Within SCAN, HfZrSi in I4/mmm is found to have a V/N of 18.9 Å^3/atom.
SnSb<sub>3</sub> in R-3m was studied in MS-PBEl, where its V/N equals 29.0 Å^3/atom.
K2Mg2SbBi in P4mm was studied in BLYP, where its V/N equals 34.9 Å^3/atom.
Within rMS-RPBEl, ScBN<sub>2</sub> in P3m1 is found to have a V/N of 10.5 Å^3/atom.
RhFeSrAs<sub>2</sub> in C2 was studied in PBEsol (remark: doubtful: it relaxed to a cell whose proportions differ from the given one's by over 8%), where its V/N equals 18.4 Å^3/atom.
FeLaCN in P4/nmm (at 10 GPa) was studied in OFR2, where its V/N equals 11.5 Å^3/atom.
In3GaN4 in R-3m was studied in PBEsol, where its V/N equals 11.8 Å^3/atom.
Within PET-OMat-S (machine-learned potential), VTaO<sub>5</sub> in Pmc2<sub>1</sub> (remark: doubtful: it relaxed to a cell whose proportions differ from the given one's by over 8%) is found to have a V/N of 16.3 Å^3/atom. In the lab, VTaO5 (Pnma) shows a volume of 16.19 Å³/atom (diffraction).